First-principles data

LaAlO3 (lanthanum aluminium oxide) in I4/mcm | HSE | calculated smallest direct gap: 5.054 eV; vs experimental value: LaAlO3 (perovskite, R-3c): band gap 5.6 eV
CdAlS2F in P4/mmm | GGA-PBEsol | calculated band-gap energy: 0.00 eV
Ru3Co5Si8 in Cm | MACE-MPA-0 (machine-learned potential) | lowest zone-centre optic mode frequency (negative when imaginary): 103.7 cm⁻¹
Fe9CoPtPd in Pm | LDA | magnetic moment per atom: 2.19 μB per atom
Ni4AuCuSn2 in R-3m, +3% biaxial strain in the (0001) plane | GGA-PBEsol | out-of-plane strain ε_⊥ for the (0001) orientation: -2.041 %
Fe2CoAl in P4/mmm | LAK | calculated band-gap energy: 0.00 eV
YAl2GaN4 in Cmmm, (010) biaxial strain, ε = +4.5% | GGA-PBE | strain energy: 23.66 meV per atom | half-trace of the in-plane stress tensor (compression negative): 7.409 GPa
ZnTlGaO4 in R3m, under uniaxial strain of +2% in the [11-20] direction, other dimensions fixed | GGA-PBE (remark: doubtful: the gap is so narrow that the bands may be inverted) | electron effective mass: 0.10 m₀
Ag2In in P63/mmc | LDA (remark: doubtful: it includes the strain energy of another functional's geometry) | formation energy: 0.00 eV per atom
MnP-type nickel monosilicide in Pnma, -2% uniaxial deformation along [001] | GGA-PBE | lattice parameter a: 5.149 Å | length of lattice vector b: 3.429 Å | lattice parameter c: 5.491 Å | ρ_calc: 5.945 g/cc | average distance from each atom to its closest neighbor: 2.285 Å | minimum distance from Ni to its nearest neighbors: 2.285 Å; vs experimental value: NiSi (Pnma): a = 5.18, b = 3.34, c = 5.62 Å (diffraction, on the paper's own axes); unstrained NiSi (Pnma): density 5.92 g/cm³
Ca3AsPO8 in R3m | GGA-PBE (remark: doubtful: it includes the strain energy of another functional's geometry) | formation energy: -2.46 eV per atom
SnGeSi2O8 in Cmm2 | GGA-PBEsol | electron effective mass: 0.31 m₀